Hf₃RuCd₂ [P4/mmm, No. 123]; r²SCAN; mean atomic volume 19.6 Å³ per atom
B1 CdO, biaxial ε_∥ = +1.6%, (001) plane; TM; mean atomic volume 13.4 Å³ per atom; vs expt.: unstrained CdO (Fm-3m): volume 12.94 Å³/atom (diffraction)
Zr₃Ga [Pmmn, No. 59]; PET-OMAD-S (machine-learned potential); mean atomic volume 20.1 Å³ per atom
CaSF [C2/m]; HSEsol+SOC; mean atomic volume 17.2 Å³ per atom
BaPbWO₆ [P312, No. 149]; r²SCAN; mean atomic volume 16.5 Å³ per atom
Ta₃Cu₂ [I4/mmm, No. 139]; r²SCAN; mean atomic volume 15.6 Å³ per atom
MgTaGe [P4/nmm, No. 129]; GGA-PBEsol; mean atomic volume 18.3 Å³ per atom
ordered MgSe₀.₈Te₀.₂ [R3m, No. 160]; r²SCAN-L; mean atomic volume 27.3 Å³ per atom
RuCu₃ [Cmmm, No. 65]; PET-MAD-S 1.6 (machine-learned potential); mean atomic volume 12.2 Å³ per atom
YZr₂Au [P4mm, No. 99]; MS-PBEl; mean atomic volume 23.6 Å³ per atom
BaMn2Sb2 [I4/mmm]; r²SCAN (remark: not the ground state; doubtful: it relaxed to a cell whose proportions differ from the given one's by over 8%); mean atomic volume 28.7 Å³ per atom
KRbAl2Si2 [P4mm]; GGA-PBEsol; mean atomic volume 25.5 Å³ per atom
La₃CuSiSe₇ [P6₃, No. 173]; vdW-DF3-opt1; mean atomic volume 24.9 Å³ per atom
Lu₈Si₅C [I4̄, No. 82]; GGA-PBEsol; mean atomic volume 20.4 Å³ per atom
YTaAs [I4/mmm, No. 139]; r²SCAN; mean atomic volume 20.4 Å³ per atom
Hf2AlC MAX phase [P63/mmc]; r²SCAN; mean atomic volume 16.5 Å³ per atom
Sc₆NiRu₂Ir₃ [C2/m, No. 12], uniaxial [010] strain of +1%; r²SCAN; mean atomic volume 16.4 Å³ per atom
rutile (TiO₂); r²SCAN+D3(BJ)-ATM; mean atomic volume 10.3 Å³ per atom; vs expt.: volume 10.41 Å³/atom (diffraction)
IrCuAl₄ [R3̄m, No. 166]; MS0; mean atomic volume 16.3 Å³ per atom
Y2CoPtB [P4/mmm], +1.5% biaxial strain in the (110) plane; HSE; mean atomic volume 18.7 Å³ per atom
CsKSbF₆ [P3m1, No. 156]; GGA-PBEsol; mean atomic volume 18.0 Å³ per atom
TiNbCSi [Pmm2, No. 25]; PET-MAD-S 1.6 (machine-learned potential); mean atomic volume 13.9 Å³ per atom
HfTaSi [P4/nmm, No. 129]; LDA; mean atomic volume 17.0 Å³ per atom
AlB₂ [P6/mmm, No. 191], uniaxial [0001] strain of -1%; GGA-PBEsol; mean atomic volume 8.4 Å³ per atom
2H-SiC [P6₃mc, No. 186], biaxial ε_∥ = +0.75%, (112̄0) plane; r²SCAN+rVV10; mean atomic volume 10.4 Å³ per atom; vs expt.: unstrained SiC (P63mc): volume 10.34 Å³/atom (diffraction)
Y3PdIn2 [P-3m1]; HSE12s; mean atomic volume 25.2 Å³ per atom
ordered Mg₀.₂₅Zn₀.₇₅O [P4̄m2, No. 115]; r²SCAN; mean atomic volume 11.8 Å³ per atom
Ta₂VC₂Si [I4mm, No. 107]; HISS; mean atomic volume 13.0 Å³ per atom
MgCd3SeTe3 [P3m1], -1.5% uniaxial strain along [11-20]; rMS-RPBEl; mean atomic volume 33.9 Å³ per atom
VCrB2 [Amm2], at 5 GPa; LDA; mean atomic volume 8.1 Å³ per atom
Y2Pd2O5 [P42/m]; r²SCAN; mean atomic volume 12.5 Å³ per atom
Ag₂CuAsTe₄ [I4̄, No. 82], biaxial ε_∥ = +1%, (110) plane; HSE; mean atomic volume 30.3 Å³ per atom